compound; symmetry; system; functional; result; expt.
Ba3ZrSn2O9; P4/mmm, No. 123; N at the O position (N_O) (site 1 of 4), 1 out of 18; GGA-PBEsol; "cell parameter a 4.169 angstrom; lattice parameter c 12.45 angstrom; average distance from the impurity site to the 2 nearest atoms 2.101 angstrom; lattice volume change on a per-atom basis 0.671 %"; -
ordered HfSn0.5Si0.5O4; I-4m2, No. 119; In at the Si position (In_Si), 1 out of 4; GGA-PBEsol; "cell parameter a 6.683 angstrom; lattice parameter c 6.507 angstrom; average distance from the impurity site to the 4 nearest atoms 2.000 angstrom; lattice volume change on a per-atom basis 2.368 %"; -
TiVO4; Cmmm, No. 65; Cr at the vanadium position (Cr_V), 1 out of 4; GGA-PBEsol; "cell parameter a 6.428 angstrom; lattice constant b 6.478 angstrom; lattice parameter c 2.887 angstrom; average distance from the impurity site to the 6 nearest atoms 1.943 angstrom; lattice volume change on a per-atom basis -0.222 %"; -
cuprite (Cu2O); -; Zn at the Cu position (Zn_Cu), 1 out of 16; GGA-PBEsol; "cell parameter a 4.260 angstrom; average distance from the impurity site to the 2 nearest atoms 1.972 angstrom; lattice volume change on a per-atom basis 0.858 %"; -
CdO; Fm-3m; F substituting for O, 1 in 16; GGA-PBE; "cell parameter a 4.803 angstrom; average distance from the impurity site to the 6 nearest atoms 2.486 angstrom; lattice volume change on a per-atom basis 1.297 %"; -
AuIn2; Fm-3m; -; GGA-PBEsol; "cell parameter a 6.537 angstrom; density 10.14 g/cm3; mean nearest-neighbor separation 2.830 angstrom; minimum distance between any two atoms 2.830 angstrom"; a = 6.502 Å (diffraction), density 10.3 g/cm³
ordered PtPdGe0.5Si0.5; Cm, No. 8; Sb at the Si position (Sb_Si) (next to 4 Pd and 4 Pt), 1 out of 6; GGA-PBEsol; "cell parameter a 7.325 angstrom; lattice constant b 3.953 angstrom; lattice parameter c 13.35 angstrom; average distance from the impurity site to the 8 nearest atoms 2.637 angstrom; lattice volume change on a per-atom basis 2.151 %"; -
ordered Zr0.5Ti0.5AlSb; F222, No. 22; -; GGA-PBE; "cell parameter a 5.451 angstrom; lattice constant b 9.292 angstrom; lattice parameter c 9.485 angstrom"; -
wurtzite ZnTe; P63mc; -; GGA-PBEsol; "cell parameter a 4.283 angstrom; lattice parameter c 7.048 angstrom"; a = 4.31, c = 7.09 Å (hexagonal high-temperature form, high-temperature form, above 430 C)
C49-TiSi2; -; Hf at the Ti position (Hf_Ti), dopant: Hf, 10%; GGA-PBE; "cell parameter a 3.561 angstrom; lattice constant b 13.69 angstrom; lattice parameter c 3.586 angstrom; average distance from the impurity site to the 10 nearest atoms 2.731 angstrom; lattice volume change on a per-atom basis 1.591 %"; -
ordered Sc0.75In0.25N; C2/m, No. 12; -; GGA-PBEsol; "cell parameter a 10.55 angstrom; lattice constant b 3.201 angstrom; lattice parameter c 5.523 angstrom; density 5.524 g/cm3; mean nearest-neighbor separation 2.217 angstrom; β (conventional cell) 99.72 °"; -
ordered Si0.5Ge0.5; P1, No. 1; P at the Ge position (P_Ge) (site 6 of 6), 1 out of 24; r²SCAN; "cell parameter a 3.905 angstrom; lattice constant b 6.799 angstrom; lattice parameter c 10.35 angstrom; average distance from the impurity site to the 4 nearest atoms 2.361 angstrom; lattice volume change on a per-atom basis -0.608 %"; -
CsKAgGaF6; F-43m, No. 216; Rb at the Cs position (Rb_Cs), 1 out of 4; GGA-PBE; "cell parameter a 8.831 angstrom; average distance from the impurity site to the 12 nearest atoms 3.089 angstrom; lattice volume change on a per-atom basis -0.792 %"; -
2H-AlN; -; (0001) biaxial strain, ε∥ = +1%; GGA-PBEsol; "cell parameter a 3.138 angstrom; lattice parameter c 4.960 angstrom"; unstrained AlN (P63mc): a = 3.11, c = 4.98 Å (bulk)
MoVS2Se2; P3m1, No. 156; -; PBE+D3(BJ); "cell parameter a 3.213 angstrom; lattice parameter c 12.20 angstrom"; -
Ti2GeSi3; P2/c; -; GGA-PBEsol; "cell parameter a 4.817 angstrom; lattice constant b 8.268 angstrom; lattice parameter c 4.921 angstrom; density 4.905 g/cm3; mean nearest-neighbor separation 2.550 angstrom; β (conventional cell) 119.2 °"; -
ferroelectric LiNbO3; R3c, No. 161; -; LDA; "cell parameter a 5.070 angstrom; lattice parameter c 13.69 angstrom; density 4.832 g/cm3; mean nearest-neighbor separation 1.907 angstrom; minimum distance between any two atoms 1.883 angstrom"; a = 5.147, c = 13.856 Å (stoichiometric), density 4.61 g/cm³
Ga4Al2N3P3; P3m1, No. 156; Cd at the Ga position (Cd_Ga) (site 1 of 4), 1 out of 12; GGA-PBEsol; "cell parameter a 3.491 angstrom; lattice parameter c 17.54 angstrom; average distance from the dopant site to its nearest neighbor 2.209 angstrom; lattice volume change on a per-atom basis 0.515 %"; -
ordered Zr0.2Ti0.8N; Immm, No. 71; O at the N position (O_N) (site 1 of 3), dopant: O, 10%; r²SCAN; "cell parameter a 3.051 angstrom; lattice constant b 4.349 angstrom; lattice parameter c 15.27 angstrom; average distance from the impurity site to the 6 nearest atoms 2.266 angstrom; lattice volume change on a per-atom basis 0.397 %"; -
ordered W0.75Mo0.25O3; P4, No. 75; F at the O position (F_O) (site 6 of 6), 1 out of 24; GGA-PBEsol; "cell parameter a 5.339 angstrom; lattice parameter c 7.791 angstrom; average distance from the dopant site to its nearest neighbor 2.034 angstrom; lattice volume change on a per-atom basis 2.623 %"; -
CoCuGaAs; Pmn21; Hg substituting for Ga, 1 in 8; GGA-PBE; "cell parameter a 3.320 angstrom; lattice constant b 5.870 angstrom; lattice parameter c 5.943 angstrom; average distance from the impurity site to the 8 nearest atoms 2.774 angstrom; lattice volume change on a per-atom basis 1.585 %"; -
ordered In0.5Al0.25Ga0.25As0.75Sb0.25; Pm, No. 6; -; GGA-PBEsol; "cell parameter a 6.910 angstrom; lattice constant b 4.210 angstrom; lattice parameter c 7.356 angstrom"; -
ordered Hf0.5Zr0.25Ti0.25N; P2/m, No. 10; O at the N position (O_N) (next to 3 Hf, 2 Ti and 1 Zr), dopant: O, 25%; r²SCAN; "cell parameter a 5.486 angstrom; lattice constant b 3.194 angstrom; lattice parameter c 5.483 angstrom; average distance from the impurity site to the 6 nearest atoms 2.344 angstrom; lattice volume change on a per-atom basis 1.003 %"; -
PtSTe; P-3m1, No. 164; -; r2SCAN+D3(BJ); "cell parameter a 3.816 angstrom; lattice parameter c 9.927 angstrom"; -